tetragonal La₄Ni₃O₁₀(101) slab [I4/mmm, tetragonal], outermost layer O, subsurface NiO, O and La by DFT (r2SCAN) → work function 4.2 eV
Pb2MgTeO6 [Fm-3m], (110) surface, ending in 2 O over Pb2MgTeO2, from the bulk band edges by hybrid DFT (HSE06) → conduction band minimum below the vacuum level 2.8 eV
orthorhombic MnCrO₄(110) slab [Cmcm, orthorhombic], outermost layer O, subsurface Cr and 2 O, from the bulk band edges by r²SCAN+U → conduction band minimum below the vacuum level 7.1 eV
L10 FePt [P4/mmm] by DFT (r2SCAN) → net magnetic moment μ 1.8 Bohr magnetons per atom; vs experimental value: net moment 1.7 μB/atom
wurtzite AlN [P6₃mc, hexagonal], titanium at the aluminum position by DD-RSH-CAM → emission FWHM at 300 K for hole capture in charge state 0 0.70 eV
monoclinic GaAl₂N₃ [Cc, monoclinic], carbon at the nitrogen position, 4a site at x = 0.37, y = 0.41, z = 0.12, growth conditions giving the lowest defect formation energy by r²SCAN with HSE06 band edges → formation energy for EF in the middle of the band gap 2.63 eV
Sr2YRhO6 [P21/c], (010) surface, ending in O over O and Sr by DFT (r2SCAN) → O surface-atom displacement along the outward normal, referenced to the slab center -0.38 Å
tetragonal Cu₂CdSnTe₄(001) slab [I4̄2m, tetragonal], outermost layer a half layer of Cu, subsurface 2 Te, from the bulk band edges by hybrid DFT (HSE06) → conduction band minimum below the vacuum level 4.3 eV
bixbyite Sc₂O₃, silicon at the scandium position by hybrid DFT (HSE06) → net magnetic moment of the defect with charge +1 0 μB, net magnetic moment of the defect with charge -1 0 μB
orthorhombic Mg₂ZnSeS₂ [Cmc2₁, orthorhombic], lithium at the zinc position by r²SCAN with HSE06 band edges (remark: further charges may be stable) → luminescence band width at 300 K for capture of an electron by the defect with charge 0 0.48 eV
tetragonal MnAu₂(101) slab [I4/mmm, tetragonal], outermost layer Au, subsurface Mn by DFT (r2SCAN) → isotropic part of the surface stress tensor (positive for tension) 1.2 N/m
monoclinic Al₂Te₅ [C2/m, monoclinic], small electron polaron by r²SCAN+rVV10 (remark: no self-trapped carrier was found) → EST 0.00 eV